Crystal; Symmetry; System; expt.; Functional; Remark; Result
ordered Zr0.25Ti0.75O2; No. 21; niobium replacing titanium (Nb_Ti) (site 1 of 2), 1 out of 9; -; PBEsol; -; "computed widest band gap in the vicinity of the Fermi level 2.357 eV; computed electronic gap between occupied and empty levels 0.000 eV"
cubic Mg3P2; -; arsenic replacing phosphorus (As_P) (site 1 of 2), 1 out of 16; undoped Mg3P2 (Ia-3): band gap 1.6 eV (approximate value); PBE; -; "computed widest band gap in the vicinity of the Fermi level 2.022 eV; computed electronic gap between occupied and empty levels 2.022 eV"
Mg4ZnSe5; I4/m; -; -; HSE06@PBE; -; "computed widest band gap in the vicinity of the Fermi level 1.784 eV; computed electronic gap between occupied and empty levels 1.784 eV"
ordered In0.75Ga0.25P0.125As0.875; No. 6; -; -; r²SCAN; -; "computed widest band gap in the vicinity of the Fermi level 0.228 eV; computed electronic gap between occupied and empty levels 0.228 eV"
ordered W0.5Mo0.5S1.5Se0.5; No. 156; -; -; LDA; -; "computed widest band gap in the vicinity of the Fermi level 0.713 eV; computed electronic gap between occupied and empty levels 0.713 eV"
CaHf2O5; No. 63; hydrogen replacing oxygen (H_O) (next to 2 Ca and 2 Hf), 1 out of 20; -; HSE06@PBE; -; "computed widest band gap in the vicinity of the Fermi level 5.121 eV; computed electronic gap between occupied and empty levels 0.876 eV; net spin magnetization integrated over the cell 1 μB; maximum atom-resolved spin moment 0.119 μB"
ordered ZnS0.75Se0.25; No. 156; -; -; r²SCAN; -; "computed widest band gap in the vicinity of the Fermi level 2.413 eV; computed electronic gap between occupied and empty levels 2.413 eV"
TiSiC2; No. 156; phosphorus replacing carbon (P_C) (site 2 of 6), 1 out of 18; -; PBE; -; "computed widest band gap in the vicinity of the Fermi level 0.742 eV; computed electronic gap between occupied and empty levels 0.000 eV"
SnSSe; -; neutral Se-on-Sn antisite in a sheet, under +2.4% of biaxial strain in its plane, 36-atom cell; -; HSE06; -; "computed widest band gap in the vicinity of the Fermi level 1.883 eV; computed electronic gap between occupied and empty levels 1.883 eV"
cubic perovskite CsHgF3; -; calcium replacing mercury (Ca_Hg), 1 out of 7; -; PBE; -; "computed widest band gap in the vicinity of the Fermi level 1.140 eV; computed electronic gap between occupied and empty levels 1.140 eV"
ordered InSe0.5S0.5; No. 156; -; -; PBE+D3; -; "computed widest band gap in the vicinity of the Fermi level 0.522 eV; computed electronic gap between occupied and empty levels 0.522 eV"
beta-InSe; No. 194; phosphorus replacing selenium (P_Se), 1 out of 16; undoped InSe (P63/mmc): band gap 1.27 eV (300 K, optical absorption); r2SCAN+D4; doubtful: the moment doesn't fit the electron count, so bands are partly filled on this k-mesh; "computed widest band gap in the vicinity of the Fermi level 0.504 eV; computed electronic gap between occupied and empty levels 0.000 eV"
W2S3Te; R3m; -; -; HSE06; -; "computed widest band gap in the vicinity of the Fermi level 0.955 eV; computed electronic gap between occupied and empty levels 0.955 eV"
ordered ThNBr0.5Cl0.5; No. 11; tellurium replacing bromine (Te_Br), 1 out of 4; -; HSEsol; -; "computed widest band gap in the vicinity of the Fermi level 2.619 eV; computed electronic gap between occupied and empty levels 0.471 eV; net spin magnetization integrated over the cell 1 μB; maximum atom-resolved spin moment 0.455 μB"
Al6Te2SSe3; -; arsenic replacing selenium (As_Se) (site 2 of 2) in a sheet, 1 out of 9; -; HSEsol; -; "computed widest band gap in the vicinity of the Fermi level 1.355 eV; computed electronic gap between occupied and empty levels 0.976 eV; net spin magnetization integrated over the cell 1 μB; maximum atom-resolved spin moment 0.283 μB"
ordered CuGa0.5Al0.5O2; No. 164; -; CuGa0.5Al0.5O2 (alloy, R-3m): band gap 2.84 eV (optical absorption); PBEsol; -; "computed widest band gap in the vicinity of the Fermi level 1.192 eV; computed electronic gap between occupied and empty levels 1.192 eV"
Si3GeC4; P-43m; Sb substituting for Ge, 1 in 4; -; PBEsol; -; "computed widest band gap in the vicinity of the Fermi level 1.508 eV; computed electronic gap between occupied and empty levels 0.000 eV"
GaAl5Sb6; No. 156; zinc replacing aluminum (Zn_Al) (site 1 of 5), 1 out of 15; -; SCAN; -; "computed widest band gap in the vicinity of the Fermi level 0.502 eV; computed electronic gap between occupied and empty levels 0.000 eV"
KFeSe2; No. 15; -; -; PBE; -; "computed widest band gap in the vicinity of the Fermi level 0.371 eV; computed electronic gap between occupied and empty levels 0.371 eV"
ordered Hf0.25Zr0.75O2; No. 121; -; -; HSEsol; -; "computed widest band gap in the vicinity of the Fermi level 5.764 eV; computed electronic gap between occupied and empty levels 5.764 eV"
SnC3O8; C2; Ge substituting for C (site 2 of 2), 1 in 6; -; PBEsol; -; "computed widest band gap in the vicinity of the Fermi level 2.754 eV; computed electronic gap between occupied and empty levels 2.754 eV"
β-Si3N4; -; neutral lithium interstitial (Li_i), supercell of 28 atoms; undoped Si3N4 (cubic spinel, Fd-3m): band gap 4.8 eV (powder, soft X-ray absorption and emission spectroscopy); GFN1-xTB (tight binding); -; "computed widest band gap in the vicinity of the Fermi level 3.407 eV; computed electronic gap between occupied and empty levels 0.000 eV"
ordered W0.5Mo0.5SeTe; No. 187; -; -; LDA; -; "computed widest band gap in the vicinity of the Fermi level 0.389 eV; computed electronic gap between occupied and empty levels 0.389 eV"
schafarzikite-type ZnSb2O4; -; neutral vacancy on the oxygen sublattice (V_O) (next to 2 Sb and 1 Zn), supercell of 28 atoms; -; LDA; -; "computed widest band gap in the vicinity of the Fermi level 0.950 eV; computed electronic gap between occupied and empty levels 0.950 eV"
In2O3; No. 60; -; In2O3 (bixbyite, Ia-3): band gap 2.75 eV (indirect); PBE; -; "computed widest band gap in the vicinity of the Fermi level 1.002 eV; computed electronic gap between occupied and empty levels 1.002 eV"
wolframite InNbO4; -; -; -; mBJ; -; "computed widest band gap in the vicinity of the Fermi level 4.250 eV; computed electronic gap between occupied and empty levels 4.250 eV"
SiGe; Imm2; -; Si0.5Ge0.5 (alloy, amorphous): optical gap 1.43 eV (film, hydrogenated a-Si,Ge:H, about 50 at.% Ge, magnetron sputtered, Tauc plot); HSE06@PBE; -; "computed widest band gap in the vicinity of the Fermi level 0.996 eV; computed electronic gap between occupied and empty levels 0.996 eV"
ordered Mg0.25Zn0.75S0.5Se0.5; No. 156; -; -; HSE06@PBE; -; "computed widest band gap in the vicinity of the Fermi level 2.572 eV; computed electronic gap between occupied and empty levels 2.572 eV"
Cd8S7Se; Cmmm; neutral Cd vacancy (site 4 of 4), 32-atom cell; -; PBE0; -; "computed widest band gap in the vicinity of the Fermi level 0.552 eV; computed electronic gap between occupied and empty levels 0.000 eV; net spin magnetization integrated over the cell 1.999 μB; maximum atom-resolved spin moment 0.185 μB"
Zn2TeSe; P-4m2; Cl substituting for Te, 1 in 8; undoped ZnSe0.5Te0.5 (alloy, F-43m): band gap 2.3 eV; PBE; -; "computed widest band gap in the vicinity of the Fermi level 0.762 eV; computed electronic gap between occupied and empty levels 0.000 eV"
ordered YTa0.5Nb0.5O4; No. 5; neutral vacancy on the oxygen sublattice (V_O) (site 4 of 4), supercell of 24 atoms; -; r²SCAN; -; "computed widest band gap in the vicinity of the Fermi level 2.895 eV; computed electronic gap between occupied and empty levels 1.184 eV"
Rb2Pd3Se4; Fddd; Ni substituting for Pd (site 2 of 2), 1 in 12; -; B3LYP; doubtful: the cell, or its vacuum, may be too small for this result; "computed widest band gap in the vicinity of the Fermi level 2.204 eV; computed electronic gap between occupied and empty levels 2.204 eV"